Simulation summary

Task: estimate the DFT-r2SCAN result for TiSiO4 (titanium orthosilicate) (space group Cmmm).
Answer: harmonic mean of the directional hole effective masses 1.727 m0

Q: What does DFT-PBE give for antifluorite sodium monoxide (uniaxially strained by -1.2% along [111])?
A: The lowest optical-branch frequency at the BZ center (negative for an imaginary mode) is 232.3 cm-1, the mean high-frequency relative permittivity is 3.236 and the isotropically averaged refractive index n(λ → ∞) is 1.799.

Task: estimate the r²SCAN+D3(BJ) result for ScIn2GaO6 (space group R3).
Answer: average electron effective mass 0.31 m0

Measurements on CuCl (F-43m) find a highest zone-centre phonon of 166 cm⁻¹ (4.2 K, inelastic neutron scattering).
Task: estimate the GFN1-xTB (tight binding) result for wurtzite copper monochloride (remark: without LO-TO splitting).
Answer: ω_max(Γ) 255 cm-1

Task: estimate the DFT-PBEsol result for AlGaP2 (space group P-4m2) (-1% equibiaxial strain in (001)).
Answer: unit cell dimension a 3.821 Å, unit cell dimension c 16.50 Å, density 3.282 g/cc, mean nearest-neighbour distance 2.353 Å, shortest P–neighbor distance in the first coordination shell 2.348 Å and distance from phosphorus to the furthest atom in its first coordination sphere 2.359 Å

Task: estimate the DFT-r2SCAN result for IrCoGe2 (space group P21).
Answer: E_f -0.1 eV per atom

Q: What does DFT-PBE give for cinnabar-type cadmium(II) telluride (space group P3121) (-1.5% equibiaxial strain in (0001))?
A: The out-of-plane strain ε_⊥ for the (0001) orientation is 1.466 %.

Q: What does PET-OMat-S (machine-learned potential) give for Pb4SSeTe2 (space group C2/m)?
A: The isotropic shear modulus μ (Hill approximation) is 22.36 GPa, the Young's modulus (Voigt–Reuss–Hill average) is 57.09 GPa, the Poisson's ratio (Voigt–Reuss–Hill average) is 0.276, the longitudinal wave velocity of the polycrystalline aggregate is 3.049 km/s, the polycrystalline shear wave velocity is 1.695 km/s and the Debye characteristic temperature from elastic data is 177.3 K.

Task: estimate the PET-OMAD-S (machine-learned potential) result for GaAlSb2 (space group Pmc21).
Answer: Debye characteristic temperature from elastic data 251.4 K

When K2PtCl4 (P4/mmm) is measured, the volume is 29.23 Å³/atom (diffraction).
Task: estimate the r²SCAN+rVV10 result for K2PtCl4 (potassium chloroplatinite) (space group P4/mmm).
Answer: volume per atom 28 Å^3/atom

Task: estimate the SCAN result for HfWO5 (space group C2) (remark: doubtful).
Answer: harmonic mean of the directional hole effective masses 3.249 m0

Task: estimate the DFT-PBEsol result for ZnCdAl4O8 (space group F-43m).
Answer: computed VBM–CBM gap 3.2 eV

Q: What does WC give for Zr2N2O (space group P21/m) (initial space group P-1)?
A: The computed smallest direct gap is 1.515 eV.

Q: What does DFT-PBE give for Hf2VCN2 (space group Immm) (remark: doubtful)?
A: The D(E) averaged from about 0.2 eV below to about 0.2 eV above E_F is 0.457 states/eV per atom.

Q: What does DFT-PBE give for MgZn2S2Se (space group P3m1) (-1.5% biaxial strain in the (0001) plane)?
A: The lowest optical-branch frequency at the BZ center (negative for an imaginary mode) is 53.80 cm-1, the mean high-frequency relative permittivity is 5.617 and the isotropically averaged refractive index n(λ → ∞) is 2.370.

Task: estimate the CHGNet 0.3.0 (machine-learned potential) result for Zn2ScAl3O8 (space group R-3m) (+1.6% equibiaxial strain in (0001)).
Answer: E_strain 4.126 meV/atom and average in-plane stress (tensile positive) 4.036 GPa

Q: What does DFT-r2SCAN give for PNbS4 (space group I-4) (+2% biaxial strain in the (001) plane, other dimensions held)?
A: The lowest optical-branch frequency at the BZ center (negative for an imaginary mode) is 106.8 cm-1.

Q: What does DFT-r2SCAN give for HfNb2N3 (space group I4/mmm)?
A: The D(E) averaged from about 0.2 eV below to about 0.2 eV above E_F is 0.276 states/eV per atom.

When TiO2 (anatase, I41/amd) at ambient pressure is measured, the static permittivity is 31.
Q: What does DFT-PBE give for anatase titanium(IV) oxide (under 4.5 GPa)?
A: The ε(0) is 51.

Q: What does PET-OMat-S (machine-learned potential) give for Sc3TlC (space group Pm-3m)?
A: The isotropic shear modulus μ (Hill approximation) is 80.61 GPa, the Young's modulus (Voigt–Reuss–Hill average) is 188.1 GPa, the elastic tensor component C11 is 202.3 GPa, the elastic tensor component C12 is 39.90 GPa, the elastic tensor component C44 is 80.21 GPa and the Poisson's ratio (Voigt–Reuss–Hill average) is 0.167.

Q: What does HSE06@PBE give for K3MoF6 (potassium hexafluoromolybdate(III)) (space group Fm-3m) (under 15 GPa)?
A: The computed VBM–CBM gap is 3.4 eV.

Q: What does PET-MAD-S 1.6 (machine-learned potential) give for Hf3ZrO8 (space group P-42m) (uniaxially strained by -2% along [001])?
A: The E_strain is 4.358 meV/atom and the longitudinal stress in uniaxial tension (+) or compression (−) is -6.489 GPa.

Task: estimate the DFT-PBEsol result for CaCuOS (space group Pmmm) (under 20 GPa).
Answer: D(E) averaged from about 0.2 eV below to about 0.2 eV above E_F 0.238 states/eV per atom and avg. Fermi velocity v_F 6.381 10⁵ m/s

Task: estimate the AM05 result for MnSe (manganese monoselenide) (space group F-43m) (alternating spin-up and spin-down (001) planes).
Answer: magnetic moment per atom 0.0 μB/atom